compound & space group & system & method & remark & result & experiment \\
\hline
Rb2HgCl4 & Ama2 & - & HSE06 hybrid DFT & - & calculated band gap 4.3 eV & - \\
NaMg2PS & P3m1 & - & the Wannier-Mott model (on r²SCAN's masses and permittivity) & - & calculated binding energy of the exciton that the optical gap counts 0.11 eV & - \\
CsSrInTe3 & Cmcm & - & DFT (PBE) & - & calculated least direct gap 0.88 eV & - \\
Fe2O3 & C2/m & - & r2SCAN meta-GGA & - & calculated least direct gap 1.39 eV & Fe2O3 (corundum, R-3c): smallest direct gap = 2.58 eV (photoelectrochemical spectral response) \\
HfONH & Pnma & gap: HSE06, wavelength: 589, thickness: 500 & an independent-particle absorption spectrum (r²SCAN+D4, shifted to HSE06's gap) & - & calculated height of the onset of absorption above the band gap 0.22 eV; spread of the onset of absorption between polarisations 0.15 eV; absorption coefficient at 589 nm 0.00 per μm; limiting solar efficiency of a film 500 nm thick 0.0 %; refractive index at 589 nm 2.25; birefringence at 589 nm 0.077 & - \\
iron technetium fluoride FeTcF₆ & P-1 & - & r²SCAN+U & - & largest atomic moment 3.48 μB; magnetisation 0.11 T; lead of parallel spins over the best other order -29 meV per magnetic atom & - \\
cesium vanadium trichloride (CsVCl₃) & P6₃/mmc & - & HSE06 hybrid DFT & - & band gap by HSE06 4.36 eV & - \\
chromium tungsten oxide CrWO₄ & Cmmm & - & r²SCAN+U fit to orders & - & spin-wave stiffness by the fit to orders 93 meV Å² & - \\
potassium lanthanum hafnium sulfide KLaHf₂S₆ & P-31m & - & r2SCAN meta-GGA & - & bulk modulus 23 GPa & - \\
potassium calcium iodide (KCaI₃) & Cmcm & - & vdW-DF-cx & - & magnetic moment 0.0 μB/atom & - \\
RbCrON & I2₁2₁2₁ & - & r2SCAN meta-GGA & - & density 4.18 g/cm³; cohesive energy 4.20 eV/atom; states at Fermi level 0.10 per eV per atom & - \\
B2 cesium hydride & - & - & HSE06 hybrid DFT & - & volume 28 Å³/atom & CsH (Fm-3m): volume = 32.40 Å³/atom (diffraction) \\
BaSiO₂S & P2₁2₁2₁ & - & HSE06 hybrid DFT & - & calculated band gap 5.5 eV & - \\
Sr4Sn3VO12 & P1 & - & r²SCAN+U & - & formation energy -2.6 eV/atom & - \\
mercury manganese sulfide HgMnS₂ & I-42d & - & r²SCAN+rVV10 & - & magnetic moment 0.0 μB/atom & - \\
NaBeAlP2 & P21/m & - & HSE06 hybrid DFT & - & magnetic moment 0.0 μB/atom & - \\
sodium uranium magnesium phosphide Na₆UMg₂P & Pmmn & - & r2SCAN meta-GGA & the magnetic order is undecided & largest atomic moment 2.30 μB; magnetisation 0.11 T; size of the spin polarisation at Fermi level 14 %; lead of parallel spins over the best other order 1 meV per magnetic atom & - \\
zirconium cobalt germanide ZrCo₆Ge₆ & P6/mmm & - & DFT (PBE) & - & density 8.47 g/cm³; energy above competing phases 16 meV/atom; cohesive energy 4.84 eV/atom; states at Fermi level 0.56 per eV per atom & density = 8.45 g/cm³ \\
delafossite AgTaN2 & R-3m & - & GW (G₀W₀@r²SCAN) & - & calculated band gap 1.4 eV & - \\
ordered W₀.₅Mo₀.₅Cl₃ & P2/c & - & r²SCAN+U+rVV10 & - & density 4.22 g/cm³; energy above competing phases 0 meV/atom & - \\
Cs₂PtBi₂ intermetallic & Cmcm & - & DFT (PBE) & - & density 6.71 g/cm³; energy above competing phases -48 meV/atom; cohesive energy 2.78 eV/atom & - \\
GeH2Br2 & P21 & - & r²SCAN+D4 & - & density 3.47 g/cm³; energy above competing phases 17 meV/atom & - \\
GdNi5 & F-43m & - & r2SCAN meta-GGA & - & magnetic moment 0.8 μB/atom & GdNi5 (CaCu5 type, P6/mmm): saturation moment per atom = 1.02 μB (1.4 K) \\
sodium lithium mercury sulfide NaLiHgS₂ & P3m1 & - & r2SCAN meta-GGA & - & magnetic moment 0.0 μB/atom & - \\